Calculated properties

With hybrid DFT (HSE06), we obtain for rhombohedral Bi2CaO6Ti in No. 146 a static ε_r of 30.4.
Calculations on monoclinic MoO3·2H2O in No. 8 with DFT (r2SCAN) yield a calculated bandgap of 2.70 eV.
Experiment gives BaIn2O4 (monoclinic, P21/c) a band gap of 2.8 eV (powder, diffuse reflectance). Calculations on cubic BaIn2O4 in No. 227 with hybrid DFT (HSE06) yield a calculated lowest direct bandgap of 3.30 eV.
With DFT (r2SCAN), we obtain for monoclinic NbOCl3·H2O in No. 11 an ε_∞ (r2SCAN) of 3.12.
With PBEsol, for the best-conducting or the mean polarisation, we obtain for cubic Ba2O6PbTl in No. 225 (wavelength: 633, thickness: 200) a lowest plasmon excitation energy (polarization-averaged or polarized along the best-conducting direction) of 1.86 eV.
With r²SCAN, with a core hole, we obtain for TiH2Se3 in P21 (element: Se) a mean Se 3d5/2 BE (with core hole) of 53.98 eV and a largest Se 3d5/2 core-level shift between any two sites of 2.11 eV.
With a learned potential, Reuss's bound at 300 K, on a structure that the potential relaxed and DFT didn't, we obtain for YSi in Cmcm a MLIP-predicted bulk modulus (Reuss average) at 300 K of 94.5 GPa.
Calculations on BaAl6Ge2 in P4/mmm (wavelength: 354, thickness: 10) with r²SCAN, for the best-conducting or the mean polarisation yield a lowest plasmon excitation energy (polarization-averaged or polarized along the best-conducting direction) of 13.18 eV.
In experiments on CuI (F-43m), the hole mass is 1.4 m_e (from emission band temperature shift, exciton-electron collision emission). With a calculation of effective masses (r²SCAN on HSE06+D3's structure, without spin-orbit coupling), we obtain for tetragonal copper iodide a hole effective mass in the lightest direction of 0.64 m0, a hole effective mass in the heaviest direction of 0.88 m0, a separation ΔE between the top valence band and the next lower band at the hole band edge of 0.00 eV, a closest approach in energy of the next band to the lowest conduction band in the vicinity of the CBM of 0.99 eV and a minimum splitting between the top two valence bands near the VBM of 0.00 eV.
Calculations on orthorhombic B4TcTi2 in No. 44 with DFT (r2SCAN) yield a r2SCAN square-wire resistivity ρ (w = 8 nm, T = 300 K) of 38.3 micro-ohm cm.
Calculations on AcThP2 in R-3m with DFT (r2SCAN) yield a phonon-limited resistivity at 300 K along the most conductive direction (r2SCAN) of 16.38 micro-ohm cm, a resistivity ratio of the least conductive to the most conductive direction at the r2SCAN level of 1.1, a phonon-limited resistivity at 77 K from the Ziman formula (r2SCAN) of 2.65 micro-ohm cm, a phonon-limited temperature coefficient of resistivity α (r2SCAN, 300 K) of 0.37 % per K, a τ_Drude(300 K) of 15.1 fs and a ħω_p (r²SCAN) of 4.32 eV.
When CuGaO2 (R-3m) is measured, the band gap is 2.55 eV (powder, optical absorption). Calculations on 3R-copper gallium oxide with hybrid DFT (HSE06) yield a calculated bandgap of 2.43 eV.
Calculations on MgTiF6 in R-3 with hybrid DFT (HSE06) yield a calculated bandgap of 7.05 eV.
When H5IrSr2 (fluorite-type metal lattice, Fm-3m) is measured, the density is 5.46 g/cm³. With DFT (r2SCAN), we obtain for tetragonal H5IrSr2 in No. 107 a crystal density of 5.57 g/cc, an energy relative to the most stable decomposition products of -49 meV atom⁻¹ and an E_coh per atom of 3.50 eV/atom.
With HSE06 with spin-orbit coupling, we obtain for trigonal I6PbTe in No. 149 a proportion of conduction band edge spin polarization along one axis, HSE06 hybrid functional of 57 %, a spin splitting at the bottom of the conduction band with the HSE06 hybrid functional of 2 meV, a HSE06 split-off energy at the conduction band minimum of 0.617 eV, a HSE06+SOC band gap of 1.33 eV, a uniaxial share of the spin texture around the valence band maximum, calculated with HSE06 of 44 % and a valence-band-edge spin splitting calculated with HSE06 of 43 meV.
Calculations on NaCdSb3 in Cmc21 with r²SCAN+rVV10 yield a magnetic moment per atom of 0.00 μB per atom.
Calculations on rhombohedral ClLi3Se in No. 160 with r²SCAN+rVV10 yield a crystal density of 2.34 g/cc, an energy relative to the most stable decomposition products of 51 meV atom⁻¹ and an E_coh per atom of 3.43 eV/atom.
In experiments on TeO2 (P41212), the cohesive energy is 241.8 kcal/mol. In experiments on TeO2 (paratellurite, P41212), the density is 6 g/cm³ (293 K). With r²SCAN+rVV10, we obtain for monoclinic TeO2 (tellurium dioxide) in No. 15 (nonmagnetic calculation) a crystal density of 5.77 g/cc and an E_coh per atom of 3.84 eV/atom.
With PBEsol with the coupling to phonons, we obtain for hexagonal WH (tungsten monohydride) in No. 194 a linear specific heat coefficient of 1.95 mJ/(mol K²).
With hybrid DFT (HSE06), we obtain for tetragonal N2NaNb in No. 122 a calculated lowest direct bandgap of 3.61 eV.
Calculations on tetragonal LaSbSr in No. 139 with r²SCAN+rVV10 yield a site magnetic moment (max.) of 0.19 Bohr magnetons, a net magnetization of 0.08 T and an abs(P(E_F)) of 7 %.
Calculations on NdTaO4 in P21 (no spin) with DFT (r2SCAN) yield an enthalpy of formation of -3.47 eV/atom.
Calculations on monoclinic N7Nb5 in No. 12 with DFT (r2SCAN) yield an enthalpy of formation of -1.12 eV/atom.
Calculations on hexagonal AgS2Zr in No. 194 with DFT (r2SCAN) yield a magnetic moment per atom of 0.00 μB per atom.